First-principles data

SrMg2Ti2O7 (space group Imm2, #44) / MACE-MPA-0 (machine-learned potential) (remark: without LO-TO splitting) / maximum zone-center phonon frequency (no LO-TO splitting) 746 cm-1
Mg6HgSe3Te4 (space group R3m, #160) / GGA-PBEsol (remark: without LO-TO splitting) / maximum zone-center phonon frequency (no LO-TO splitting) 307 cm-1
CdZn3S3Se (space group R3m) / GGA-PBEsol (remark: without LO-TO splitting) / maximum zone-center phonon frequency (no LO-TO splitting) 307 cm-1
ScCdPd4 (space group F-43m, #216), with the lattice vectors of ScCdNi4 / MACE-MPA-0 (machine-learned potential) (remark: without LO-TO splitting) / maximum zone-center phonon frequency (no LO-TO splitting) 480 cm-1
ZrRuIr6 (space group P4/mmm) / GGA-PBEsol (remark: without LO-TO splitting) / maximum zone-center phonon frequency (no LO-TO splitting) 236 cm-1
CuTl2PS2 (space group I-4m2, #119) / r²SCAN (remark: without LO-TO splitting) / maximum zone-center phonon frequency (no LO-TO splitting) 281 cm-1
CS14 (space group R-3m), at 6 GPa / r2SCAN+D3(BJ) (remark: without LO-TO splitting) / maximum zone-center phonon frequency (no LO-TO splitting) 1555 cm-1
hcp Ru, +1.5% [0001] uniaxial strain / EAM (force field) (remark: without LO-TO splitting) / maximum zone-center phonon frequency (no LO-TO splitting) 342 cm-1
Y3RuZn2 (space group P4/mmm, #123) / GGA-PBEsol (remark: without LO-TO splitting) / maximum zone-center phonon frequency (no LO-TO splitting) 197 cm-1
Zn2HgSe2Te (space group Cm, #8) / SOGGA (remark: without LO-TO splitting) / maximum zone-center phonon frequency (no LO-TO splitting) 212 cm-1
SeS (space group P1), +3% biaxial strain in the (010) plane / rVV10 (remark: doubtful: it relaxed to a cell whose proportions differ from the given one's by over 8%; without LO-TO splitting) / maximum zone-center phonon frequency (no LO-TO splitting) 378 cm-1
Sc3Li2Zn (space group P4/mmm) / GGA-PBEsol (remark: without LO-TO splitting) / maximum zone-center phonon frequency (no LO-TO splitting) 363 cm-1
Ga2TeSe (space group P4mm, #99) / MACE-MPA-0 (machine-learned potential) (remark: without LO-TO splitting) / maximum zone-center phonon frequency (no LO-TO splitting) 163 cm-1
SO2 (space group Aea2), at 2 GPa / rev-vdW-DF2 (remark: without LO-TO splitting) / maximum zone-center phonon frequency (no LO-TO splitting) 1225 cm-1 [experiment: SO2 (Aea2) at ambient pressure: highest zone-centre phonon 1322 cm⁻¹ (infrared absorption)]
CoSi2 (space group I4/mcm), at 3 GPa / r²SCAN (remark: without LO-TO splitting) / maximum zone-center phonon frequency (no LO-TO splitting) 451 cm-1
MgCu2SiS4 (space group I-42m), +1.5% biaxial strain in the (001) plane / r²SCAN (remark: without LO-TO splitting) / maximum zone-center phonon frequency (no LO-TO splitting) 494 cm-1
YHgO6I (space group P312, #149) / r²SCAN (remark: without LO-TO splitting) / maximum zone-center phonon frequency (no LO-TO splitting) 717 cm-1
Sr3VPO8 (space group R3m, #160), pressurized to 10 GPa / SOGGA (remark: without LO-TO splitting) / maximum zone-center phonon frequency (no LO-TO splitting) 1038 cm-1
In4PAs3 (space group P3m1, #156) / PET-OMat-S (machine-learned potential) (remark: without LO-TO splitting) / maximum zone-center phonon frequency (no LO-TO splitting) 292 cm-1
Mg2Zn2S3Te (space group Amm2, #38), -3.6% [010] uniaxial strain / r²SCAN (remark: without LO-TO splitting) / maximum zone-center phonon frequency (no LO-TO splitting) 396 cm-1
ScSeF (space group C2/m, #12), biaxial ε∥ = +0.75%, (001) plane / r2SCAN+D3(BJ) (remark: without LO-TO splitting) / maximum zone-center phonon frequency (no LO-TO splitting) 387 cm-1
Hf3SiO8 (space group I-42m, #121), with the lattice vectors of Hf3GeO8 / HSE (remark: without LO-TO splitting) / maximum zone-center phonon frequency (no LO-TO splitting) 837 cm-1
Mg2Ga3AlO8 (space group R3m, #160) / r²SCAN (remark: without LO-TO splitting) / maximum zone-center phonon frequency (no LO-TO splitting) 735 cm-1
CsHSe (space group Pm, #6) / rev-vdW-DF2 (remark: without LO-TO splitting) / maximum zone-center phonon frequency (no LO-TO splitting) 2210 cm-1